First-principles data

Experimentally, CeGaMg (P-62m) has a volume of 24.79 Å³/atom (diffraction). Within r2SCAN meta-GGA, CeGaMg [P-62m] is found to have a cell volume per atom of 24.8 Å3/atom.
Within r2SCAN+U, Cr3O24P6V [P1] is found to have a cell volume per atom of 12.3 Å3/atom.
Cd4F12K3 [Im-3] was studied in r2SCAN meta-GGA, where its cell volume per atom equals 16.9 Å3/atom.
S6ScY3 [P21/m] was studied in r2SCAN meta-GGA, where its cell volume per atom equals 22.2 Å3/atom.
Within r2SCAN meta-GGA, S8Ta4V [P63/mmc] is found to have a cell volume per atom of 18.1 Å3/atom.
CHfN3Zr3 [Pm-3m] was studied in r2SCAN meta-GGA, where its cell volume per atom equals 12.2 Å3/atom.
C10H11BrN4 [P-1] was studied in r2SCAN+rVV10, where its cell volume per atom equals 10.1 Å3/atom.
Within r2SCAN meta-GGA, CaNPd [P42/mmc] is found to have a cell volume per atom of 16.6 Å3/atom.
Within r2SCAN+rVV10, Ag3Br2Cl6Tl [C2/m] is found to have a cell volume per atom of 24.7 Å3/atom.
Np3O12RhTl2 [P1] was studied in r2SCAN meta-GGA, where its cell volume per atom equals 17.7 Å3/atom.
Au2GaAl [P21/c] was studied in r2SCAN meta-GGA, where its cell volume per atom equals 18.8 Å3/atom.
Within r2SCAN meta-GGA, CaGaLaPd [Amm2] is found to have a cell volume per atom of 25.9 Å3/atom.